Simulation summary

Crystal & Symmetry & System & measured & Method & Result \\
\hline
layered perovskite strontium pyroniobate & Cmc2$_1$ & - & a = 3.933, b = 26.726, c = 5.683 Å (diffraction, on the paper's own axes), density 5.206 g/cm³ (from XRD lattice parameters) & r2SCAN meta-GGA & lattice constant a 3.965 Å; lattice constant b 26.90 Å; lattice constant c 5.736 Å; density 5.136 g/cm³; mean distance to the nearest neighbour 2.013 Å; shortest distance from O to its first shell of neighbours 1.821 Å \\
orthorhombic Ti$_2$NbCo$_4$Ge$_4$ & Immm & under biaxial strain of +0.75% in the (010) plane & - & r2SCAN meta-GGA & lattice constant a 3.718 Å; lattice constant b 6.462 Å; lattice constant c 12.50 Å; density 7.908 g/cm³; mean distance to the nearest neighbour 2.414 Å; shortest distance from Ti to its first shell of neighbours 2.691 Å \\